Computed values

At the DFT (PBEsol) level, Cs2AuBi in Cmcm ((100) plane strained biaxially by -3%) shows an average volume per atom of 40.6 Å³ per atom.
According to optB88-vdW, SrCaN4 in C2 (at 6 GPa) has a calculated VBM–CBM gap of 0.00 eV.
At the PBEsol+DMFT level, VFe5Al2 in R-3m shows a maximum dynamically screened moment of a d shell in the paramagnetic state of 2.201 μB and an instantaneous d-shell moment (maximum over sites) of 2.527 μB.
According to DFT (r2SCAN), L21 Co2FeAl ((110) plane strained biaxially by +2.4%) has a magnetic moment per atom of 1.26 μB/atom. Measurements on unstrained Co2FeAl (Fm-3m) find a saturation moment per atom of 1.32 μB (low temperature compared to Tc, SQUID magnetometry).
At the DFT-LDA level, BeMnSe2 in I-42d shows a conduction-band effective mass of 2.04 m_0.
According to DFT (r2SCAN), Zr5Zn2Al in I4/mmm has a ΔHf of -0.30 eV per atom.
At the HISS level, FeIr3 in P63/mmc (remark: not the ground state) shows a calculated VBM–CBM gap of 0.00 eV.
According to PET-MAD-S 1.6 (machine-learned potential), NiAs-type NbS in P63/mmc has an average volume per atom of 15.7 Å³ per atom. When it is measured, the volume is 15.42 Å³/atom (diffraction).
At the DFT (PBEsol) level, ordered VPdGe0.5Si0.5 in Pmc21 shows a B0 of 186 GPa.
According to AM05, Zr2PtIr3Si4 in P-4m2 (at the lattice parameters of Zr2PtNi3Si4) has a mean density of states in a window of roughly ±0.2 eV centred on EF of 0.345 states/eV per atom.
At the hybrid DFT (HSE06) level, scrutinyite-type SnO2 shows a calculated direct gap Eg,dir of 3.203 eV and an optical transition energy (median) of 11.14 eV. Experimentally, SnO2 (Pbcn) has a band gap of 3.74 eV (film, optical transmission).
According to vdW-DF-cx, Co3Sb in Pm-3m has a minimum optical phonon frequency ω_min at the Γ point (imaginary modes negative) of 154.5 cm-1.
At the DFT (PBEsol) level, NbSn2 in P6422 shows a mean density of states in a window of roughly ±0.2 eV centred on EF of 0.572 states/eV per atom.
According to DFT (r2SCAN), BaLa2MnS5 in I4/mcm (NM calculation) has a cell parameter a of 7.926 Å, a c of 13.50 Å, a D_calc of 4.937 g/cm3 and a ⟨dNN⟩ of 2.552 Å. Experimentally, BaLa2MnS5 (I4/mcm) has a = 7.997, c = 13.854 Å (diffraction).
According to DFT (r2SCAN), TiMoGe in Pnma has an average volume per atom of 15.8 Å³ per atom.
According to DFT (PBEsol), NaBaLaBr6 in P3 (under biaxial strain of +1% in the (0001) plane, other dimensions fixed) (remark: doubtful) has an orientationally averaged effective hole mass (harmonic average) of 0.847 m_0.
According to LAK, CoPt2Pd2 in I4/mmm (at 15 GPa) has an average volume per atom of 14.3 Å³ per atom.
At the DFT (PBEsol) level, BiF3 in P63/mmc shows an average volume per atom of 12.8 Å³ per atom. Experimentally, BiF3 (Fm-3m) has a volume of 12.09 Å³/atom (295 K, diffraction).
At the vdW-DF-cx level, Zr4MoGa in P4/mcc shows a calculated VBM–CBM gap of 0.00 eV.
At the vdW-DF level, Y4Ir3Au in P4/mmm (at 1.5 GPa) (remark: doubtful) shows a mean density of states in a window of roughly ±0.2 eV centred on EF of 0.451 states/eV per atom.
According to DFT (r2SCAN), V4Ta5 in I4/mmm has a mean density of states in a window of roughly ±0.2 eV centred on EF of 1.474 states/eV per atom.
At the TM level, ordered Hf0.5Zr0.5Se1.75Te0.25 in Cm (at 6 GPa) shows a mean density of states in a window of roughly ±0.4 eV centred on EF of 0.180 states/eV per atom.
At the hybrid DFT (HSE06) level, K3Ba6SbAs2O3 in C2/m shows a D_calc of 4.750 g/cm3, a ⟨dNN⟩ of 2.818 Å, a cell parameter a of 12.81 Å, a length of lattice vector b of 7.541 Å, a c of 9.129 Å and a lattice parameter β (conventional cell) of 91.89 deg.
According to WC, ScSnCl5 in Immm has a calculated VBM–CBM gap of 2.12 eV.
At the DFT (r2SCAN) level, Au2Pb5 in R-3m (at 0.5 GPa) shows a mean density of states in a window of roughly ±0.2 eV centred on EF of 0.512 states/eV per atom.
According to DFT (r2SCAN), Sr2Pt3AuGa4 in P-4m2 (at the lattice parameters of Sr2Pt3AuSn4) has a ⟨dNN⟩ of 2.842 Å and an average distance from the Ga site to its first coordination shell of 2.686 Å.
According to SCAN, Os2Co3Ge in P-3m1 (at the lattice parameters of Fe2Co3Ge) has a mean density of states in a window of roughly ±0.2 eV centred on EF of 0.781 states/eV per atom, a spin polarization near EF of -36.98 % and a highest spin moment of any atom of 1.419 μB.
According to DFT (PBEsol), Mn2Ni2Au in P4/mbm has a D_calc of 11.07 g/cm3, a ⟨dNN⟩ of 2.461 Å, a cell parameter a of 6.806 Å, a c of 2.747 Å and an average Mn-site bond length (6 nearest neighbors) of 2.431 Å.
At the G0W0+BSE level, TiSiO4 in I41/a (uniaxial strain ε = +4.5% along [110]) shows an exciton binding energy (lowest direct state) of 0.648 eV, an energy of the lowest optically active exciton of 3.307 eV and a n_BSE(589 nm) of 2.432.
According to DFT (r2SCAN), C54 TiGe2 in Fddd (uniaxial strain ε = +3% along [010]) has a cell parameter a of 5.035 Å, a length of lattice vector b of 8.881 Å, a c of 8.708 Å, a D_calc of 6.588 g/cm3, a ⟨dNN⟩ of 2.616 Å and a shortest Ge nearest-neighbour distance of 2.616 Å. Measurements on TiGe2 (Fddd) find a = 8.611, b = 5.031, c = 8.789 Å (powder XRD, on the paper's own axes). Measurements on unstrained TiGe2 (TiSi2 type, Fddd) find a density of 6.69 g/cm³ (X-ray).
At the EAM (force field) level, TaCoAg in Cmcm (uniaxial strain ε = +0.8% along [010]) shows a strain energy per atom of 0.307 meV per atom and an axial stress under uniaxial loading (tensile positive) of 0.789 GPa.
At the PBEsol+D3 level, Al2Se3S2 in Cm shows an orientationally averaged effective hole mass (harmonic average) of 2.163 m_0.